Simulation summary

| Compound | Space group | System | Theory | Remark | Result | expt. |
|---|---|---|---|---|---|---|
| keithconnite (Pd20Te7) | - | Co atom occupying a Pd lattice site (site 1 of 4), 1 out of 20 | rev-vdW-DF2 | - | density of states within about 0.4 eV of the Fermi level 0.545 states/eV per atom; spin polarisation near the Fermi level -18.09 %; net spin moment of the cell 1.609 μB; largest spin moment on one atom 1.507 μB | - |
| LiIrSn4 | Fmmm | Au substituting for Li, 1 in 4 | r²SCAN | - | lattice constant a 9.401 Å; lattice constant b 9.405 Å; lattice constant c 11.44 Å; mean distance from the doped site to its 10 nearest neighbours 2.952 Å; change in volume per atom 1.119 % | - |
| wurtzite GaAs | P63mc | Li substituting for Ga, 1 in 18 | LDA | doubtful: it includes the strain energy of another functional's geometry | substitution energy 0.9 eV | - |
| (010) SnHgAg2S3Te surface | Cm, monoclinic | 16.3 Å thick layer | r²SCAN | - | electron affinity 5.2 eV | - |
| ordered Tl2S0.5Te0.25Se0.25 | P-1, triclinic | - | PBEsol | - | formation energy -0.3 eV/atom | - |
| Pd4CuIn | C2/m | Li substituting for Pd (next to 2 Cu, 3 In and 7 Pd), 1 in 24 | optB88-vdW | - | density of states within about 0.4 eV of the Fermi level 0.452 states/eV per atom | - |
| ordered MgZr0.5Ti0.5O3 | P21/c, monoclinic | - | HSE06 | - | mean distance from Ti to its 6 nearest neighbours 1.959 Å; mean distance from Zr to its 6 nearest neighbours 2.083 Å | - |
| AlLa2Si | Pmc21, orthorhombic | As atom occupying a Si lattice site, 1 out of 8 | PBEsol | - | substitution energy -1.1 eV | - |
| Cu2Ti | Fd-3m, cubic | Sc atom occupying a Ti lattice site, 1 out of 8 | LDA | - | density of states within about 0.4 eV of the Fermi level 1.241 states/eV per atom; spin polarisation near the Fermi level 25.52 %; net spin moment of the cell 9.801 μB; largest spin moment on one atom 0.954 μB | - |
| Zr3CAs | Cmcm | Si substituting for As, 1 in 6 | PET-OMat-S (machine-learned potential) | - | substitution energy 0.8 eV | - |
| (001) AgErTe2 surface | P-421m, tetragonal | 9.4 Å thick layer | PBEsol | - | net magnetic moment 0.7 μB/atom | - |
| (001) CoRh4 surface | C2/m, monoclinic | 16.8 Å thick layer | LDA | doubtful: it includes the strain energy of another functional's geometry | surface energy 3.1 J/m2 | - |
| Rh4TiMg3 | P4/mmm, tetragonal | neutral missing Mg atom (site 1 of 3), 32 atoms per supercell | r²SCAN | - | density of states within about 0.4 eV of the Fermi level 0.463 states/eV per atom | - |
| CuGaTe2 (copper gallium telluride) | P3m1, trigonal | I atom occupying a Te lattice site (next to 3 Cu and 1 Ga), 1 out of 18 | HSE06 | doubtful: the average over energy may be far from the value at the Fermi level itself, and can even change the other way | density of states within about 0.4 eV of the Fermi level 0.118 states/eV per atom | - |
| In2CuLa | - | (001) surface slab, film thickness ~11 Å, plane indexed on the ordered lattice, Al replacing the outermost In atoms | v2-sregTM | - | density of states within about 0.2 eV of the Fermi level 0.703 states/eV per atom | - |
| double perovskite La2MgGeO6 | - | C atom occupying an O lattice site, x_C = 8.33% | r²SCAN | - | net spin moment of the cell 2 μB; largest spin moment on one atom 1.040 μB | - |
| Mn4TiTe4 | I4/m, tetragonal | - | MACE-MPA-0 (machine-learned potential) | - | formation energy -0.3 eV/atom | - |
| (010) VTi2Si2Ge surface | Cmmm, orthorhombic | 6.4 Å thick layer | PET-OMat-S (machine-learned potential) | - | surface energy 1.0 J/m2 | - |
| (001) orthorhombic inverse perovskite Sr3SiO surface | - | 10.6 Å thick layer | r²SCAN | - | surface energy 0.6 J/m2 | - |
| (001) ordered Sc0.6Ga0.4N surface | Immm, orthorhombic | 7.7 Å thick layer | PBEsol | - | calculated band gap 0.0 eV | - |
| Hg2BeS3 | Cmc21, orthorhombic | - | PET-OMat-S (machine-learned potential) | - | bulk modulus 61 GPa | - |
| ZrBaN2 | I-42d, tetragonal | - | HSE06 | - | calculated widest gap near the Fermi level 3.157 eV; calculated gap between filled and empty levels 3.157 eV | ZrBaN2 (P4/nmm): band gap = 1.97 eV (polycrystal, optical absorption edge) |
| MgO2 (magnesium peroxide) | Pa-3, cubic | Mn atom occupying a Mg lattice site, 1 out of 16 | r2SCAN+rVV10 | - | calculated widest gap near the Fermi level 2.362 eV; calculated gap between filled and empty levels 2.362 eV | MgO2 (Pa-3): optical gap = 4.41 eV (nanostructure, UV-Vis absorption) |
| thortveitite-type scandium pyrogermanate | C2/m, monoclinic | Er atom occupying a Sc lattice site, 1 out of 6 | r²SCAN | - | net spin moment of the cell 3 μB; largest spin moment on one atom 2.927 μB | - |
| NbLaBa2O6 | I4/m, tetragonal | neutral missing O atom (6-fold site), 40 atoms per supercell, pure elements as reference | MS0 | doubtful: it includes the strain energy of another functional's geometry | formation energy 6.7 eV | - |
| (100) Pt7Mg3 surface | C2/m, monoclinic | 13.9 Å thick layer | HSE06 | - | work function 4.2 eV | - |
| InGa4Al2As7 | R3m | - | HSE06 | - | calculated widest gap near the Fermi level 1.045 eV; calculated gap between filled and empty levels 1.045 eV | - |
| Pb6S2SeTe3 | C2 | neutral Te interstitial, 36-atom cell, from the pure elements | r²SCAN | - | formation energy 2.1 eV | - |
| (100) CuSrSeF surface | P4/nmm, tetragonal | 4.0 Å thick layer | r²SCAN | - | surface energy 0.6 J/m2 | - |
| ordered InP0.75As0.125Sb0.125 | Pm, monoclinic | neutral Sb antisite on the In site (site 3 of 8), 32 atoms per supercell | HSE12 | - | calculated widest gap near the Fermi level 0.413 eV; calculated gap between filled and empty levels 0.413 eV | - |
| Al4Pt3MnY2 | P-4m2, tetragonal | - | vdW-DF2 | - | density of states within about 0.4 eV of the Fermi level 0.664 states/eV per atom; spin polarisation near the Fermi level -11.10 %; largest spin moment on one atom 2.642 μB | - |
| PtNiBaP3 | P21/c, monoclinic | - | PET-OMat-S (machine-learned potential) | - | volume 22 Å³/atom | - |